Computed values

formula & space group & theory & remark & calculated band gap E_g [eV] & experiment \\
\hline
Ca₂CdP₂ & Cmc2₁ & HSE & - & 2.01 & optical gap = 1.98 eV (at an unstated temperature, by optical measurements) \\
CdF₆Pt & R-3 & HSE & - & 4.46 & - \\
δ-Lu₆O₁₂U & - & r2SCAN+rVV10 & - & 1.81 & - \\
SmCuO2 & R-3m & an optimally tuned hybrid & 4f levels left out & 4.46 & - \\
MnO₂₄Pb₈Zr₇ & Pm-3m & r2SCANh & - & 2.94 & - \\
GaInTe & R-3m & HSE & - & 0.00 & - \\
Sr2ZnWO6 & P21/c & G0W0 with spin-orbit coupling & - & 4.92 & - \\
Ba₆O₁₈PtTi₅ & P3m1 & HSE & - & 3.54 & - \\
Cu₈Ge₄Mg₄STe₁₅ & Cm & HSEsol & - & 1.02 & - \\
BaLa₂O₅Zn & I4/mcm & r2SCAN0 & - & 5.72 & optical gap = 4.7 eV (roughly, from a Tauc plot for an indirect gap, at an unstated temperature, by diffuse reflectance, on a powder) \\
I₆LiRb₂Y & Fm-3m & DD-r2SCANH with spin-orbit coupling & - & 5.01 & - \\
BiTeTi₃ & P2₁/m & r²SCAN & - & 0.00 & - \\
Mg₃O₄Zn & Pm-3m & HSE & - & 4.23 & - \\
CaNa₂Si₄ & R-3m & r2SCAN+rVV10 & - & 0.00 & - \\
CuGaOS & P2₁/c & HSE & - & 1.16 & - \\
S₄SiSr₂ & P2₁/m & HSE & - & 3.95 & optical gap = 4.35 eV (roughly, the onset of absorption, at an unstated temperature, by diffuse reflectance, on a powder) \\
Ag₂Mo₂O₇ & P-1 & HSE & - & 3.44 & band gap = 2.63 eV (diffuse reflectance) \\
GaGe₂Na₅ & P2₁/m & HSE & - & 0.39 & - \\
Na2Zn2C12O12·2H2O & P21/c & HSE & - & 4.58 & - \\
MgSeTeZn & P3m1 & HSE & - & 2.60 & - \\
GaInS₃ & Cmc2₁ & r2SCAN+rVV10 & - & 2.25 & GaInS3 (P61): band gap = 2.73 eV (imaging spectroscopic ellipsometry) \\
CaSb₄Te₇ & P-3m1 & HSE & - & 0.48 & - \\
CuNi₇S₁₆ & R-3 & HSE & - & 0.00 & - \\
La₈O₂₄RhSc₇ & P-1 & HSE & - & 4.04 & - \\
Ga2Si2O7 & P21/c & G0W0 with spin-orbit coupling & - & 7.10 & - \\
Mg₃MnTe₄ & I-42m & HSE & - & 3.18 & - \\
Cs2Mg3SnP4 & P-3m1 & HSE & - & 1.32 & - \\
Al₄C₄Hf & P-3m1 & LDA & - & 0.00 & - \\
Al8SbP7 & F-43m & r²SCAN & - & 1.13 & - \\
BiInS2 & P21/c & HSE & - & 0.88 & - \\
O₃Sr & Aea2 & HSE & - & 4.46 & - \\
MgSb₄Se₇ & P-3m1 & HSE & - & 0.50 & - \\